First-principles data

compound & symmetry & system & functional & remark & result & expt. \\
\hline
Cu3Y2LaO6 & C2/m & - & N12 & - & relative permittivity ε_r (electronic contribution, averaged over directions) 4.599; directionally averaged long-wavelength refractive index 2.145 & - \\
Be2SSe & P-4m2 & +2% biaxial strain in the (100) plane & PBEsol & without LO-TO splitting & highest phonon wavenumber at q = 0 (without LO–TO splitting) 617 cm-1 & - \\
AlW & Fd-3m & - & MS1 & - & formation enthalpy 0.0 eV per atom & - \\
ScPd2Cu & I4/mmm & - & PBEsol & - & C13 133.4 GPa; C33 196.2 GPa; C44 78.20 GPa; direction-averaged Drude plasma frequency 4.952 eV; basal-plane Drude plasma energy ħω_p 4.368 eV; orientation-averaged ρλ product 13.73 10⁻¹⁶ Ω m² & - \\
Ba2In2O5 & Ima2 & +2% biaxial strain in the (001) plane, other dimensions held & DD-PBE0+SOC & - & calculated minimum vertical band gap 2.668 eV & Ba2In2O5 (Ima2): optical gap 2.94 eV (at an unstated temperature, by diffuse reflectance spectroscopy, on a polycrystal) \\
GaAl3As2BiSb & Cm & - & PBEsol0 & - & calculated energy band gap 1.4 eV & - \\
PdPtTiY & F-43m & - & PBEsol & - & lowest ω_opt(Γ) (< 0 if imaginary) 51.48 cm-1 & - \\
CuPdRhZr & Pmmm & - & rev-vdW-DF2 & doubtful: it includes the strain energy of another functional's geometry & formation enthalpy -0.6 eV per atom & - \\
PtTa7 & I4/mmm & -1.5% strain along [100], no Poisson relaxation & r2SCAN & without LO-TO splitting & highest phonon wavenumber at q = 0 (without LO–TO splitting) 196 cm-1 & - \\
SiSH2 & Cm & - & r²SCAN+rVV10 & - & average volume per atom 18 Å³/atom & - \\
CuIrWNb & Pmm2 & - & PBEsol & without LO-TO splitting & highest phonon wavenumber at q = 0 (without LO–TO splitting) 240 cm-1 & - \\
RuCuZnSn & F-43m & - & r2SCAN & doubtful: differences from other cells or methods may come from unequal k-meshes, smearings or other settings; without LO-TO splitting & highest phonon wavenumber at q = 0 (without LO–TO splitting) 194 cm-1 & - \\
CuCaF6 & R-3 & (0001)-plane biaxial strain: +0.8% & r2SCAN & doubtful: the average over energy may be far from the value at the Fermi level itself, and can even change the other way & near-Fermi-level density of states (DOS, window half-width ≈ 0.2 eV) 0.654 states/eV per atom & - \\
GaCsPH & P3m1 & - & r2SCAN & - & crystal density 4.223 g cm⁻³; average nearest-neighbor distance 2.115 Å; unit cell dimension a 3.999 Å; lattice parameter c 6.661 Å; mean bond length between the Cs site and its 3 nearest neighbours 2.795 Å & - \\
CuNiSr2Sb2 & P-6m2 & - & PBEsol & - & lowest ω_opt(Γ) (< 0 if imaginary) 63.23 cm-1 & - \\
Al4NiCo & P4/mmm & - & MS-PBEl & - & average volume per atom 15 Å³/atom & - \\